Computed values

compound  space group  system  functional  remark  result  experiment
Si: silicon with 1 Au, 2 C and 2 H added, and 2 Si removed, structure b0564c  -  -  Ours   (PBEsol)  -  energy from the start -0.08 eV  -
SrGeCl4  P21  -  vdW-DF-cx  -  volume 24.8 Å³ per atom  -
crystalline RhAl (B2) at Al-richness level 0.8  -  -  Quantum ESPRESSO (PBE, unrelaxed)  -  share of the leading facets 50.9 %; mean work function 4.67 eV; spread of the work function 241 meV  -
KLiO  Cmce  -  r²SCAN  -  density 2.36 g/cm³; cohesive energy 3.32 eV/atom  -
3C-SiC:NV⁻ (Sn+Sn cap, C side, strain (+2, +2, −2)%)  -  -  Ours   (PBE, 216 sites)  -  zero-field splitting D 569.5 MHz; rhombic splitting E 273 MHz; contact coupling a of ¹³C at C1 49.3 MHz  -
RhRuNaP2  I-4m2  -  r²SCAN+rVV10  -  volume 15.4 Å³ per atom  -
TON-type SiO2 with 1 CF2 bridges  -  -  PBE perturbation theory for the electronic part and Born charges, with r²SCAN-D4 force constants  -  static permittivity 3.50  -
BiCa2Br  R-3m  H at an interstitial site  r²SCAN+rVV10, against HSE06's band edges  -  defect's donor level, below the conduction-band bottom 0.99 eV; defect's acceptor level, above the valence-band top 0.09 eV; defect's deepest level, from the nearer band edge 0.09 eV  -
BP with 40% BAs, doped with 10^16.8 cm⁻³ Ge, grown at 900 °C with anion share 0 and 10^−3 bar of hydrogen, annealed at 575 °C  -  -  Ours   (r²SCAN)  -  log10 of the holes per cm³ 16.74; log10 of the solubility per cm³ 18.11; supersaturation -0.339 eV  -
Pd6NiV  Pm  -  r²SCAN  -  largest atomic moment 1.60 μB; magnetisation 0.03 T; size of the spin polarisation at Fermi level 52 %; lead of parallel spins over the best other order -21.6 meV per magnetic atom  -
Cs3Li2Pb2Cl13  C2  -  r²SCAN+rVV10  -  magnetic moment 0.00 μB per atom  -
Se center in Al45Ga3N48  -  -  HSE (32% exact exchange)  -  energy over the unstrained binaries 2 meV per cation  -
AlLiRb2Cl6  Fm-3m  -  r²SCAN+rVV10  -  formation energy -2.14 eV per atom  -
MnAl12  Im-3  -  r²SCAN  -  density 3.03 g/cm³; energy above competing phases 3 meV/atom; cohesive energy 3.63 eV/atom; states at Fermi level 0.29 per eV per atom  -
YOF  P-3m1  -  r²SCAN+rVV10  -  formation energy -4.24 eV per atom  YOF (R-3m): formation enthalpy -1235 kJ/mol (powder, 298 K, oxide melt drop solution calorimetry)
Ta2B  I4/mcm  -  r²SCAN  -  magnetic moment 0.00 μB per atom  -
matlockite-type BaIF  P4/nmm  (001) surface  r²SCAN+rVV10  -  ionization energy 6.97 eV  -
TmAgPo2  P-421m  -  HSE  4f levels left out  calculated least direct gap 0.96 eV  -
KYSiSe4  P21  -  r²SCAN+rVV10  -  density 4.08 g/cm³; energy above competing phases -35 meV/atom; cohesive energy 4.41 eV/atom  -
Mn2BiO6  P-31m  -  r²SCAN+U  -  density 6.88 g/cm³  -
RhAcSb(10-11) slab  P-6m2  -  r²SCAN  -  surface energy 0.81 J/m²  -
LaTe3  Cmcm  -  rev-vdW-DF2  -  magnetic moment 0.00 μB per atom  -
SnSe:Na (N_Na = 10^20.35 cm⁻³, T_growth = 600 °C, anion share = 1)  -  -  VASP (PBEsol with hybrid band edges)  -  log10 of the holes per cm³ 20.35; acceptor level 0.00163 eV; log10 of the compensating charge per cm³ 17.47; supersaturation 0.0409 eV  -
Pt3Au/Re(0001) (ε = −0.5%, T = 180 °C)  -  -  VASP (RPBE)  -  lowest exchange energy with the second layer 0.73 eV; M-CO stretch of atop CO 434 cm⁻¹; C-O stretch of atop CO 2062 cm⁻¹  -
K4Na5Lu9O18  P-3m1  -  r²SCAN  -  density 7.00 g/cm³; energy above competing phases 3 meV/atom; cohesive energy 5.76 eV/atom  -
PaO5P  C2/c  -  HSE  -  calculated band gap 5.02 eV  -
Cd2HgPd  Fm-3m  -  r²SCAN  -  magnetic moment 0.00 μB per atom  -
WLi2S4  I-42m  -  r²SCAN+rVV10  -  magnetic moment 0.00 μB per atom  -
Ac2TlI2  P-3m1  -  vdW-DF-cx  -  formation energy -0.96 eV per atom  -
Pt3CaB(111) slab  Pm-3m  -  r²SCAN+rVV10  perhaps lowered by a distortion  surface energy 1.25 J/m²  -
WS2 incorporating 30% MoS2 and 10^20.7 tantalum atoms per cm³, grown at 1100 °C with anion share 0.75 under a hydrogen pressure of 10^−2 bar and subsequently heat-treated at 500 °C  -  -  HSE06 defect energies with mass action  hydrogen from H2 or its compound with the anion, whichever gives it the lower chemical potential; in holes, at the solubility limit  log10 of the doping limit per cm³ 20.76  -
Tl3SeBr  Pnma  -  HSE06+D3  -  magnetic moment 0.00 μB per atom  -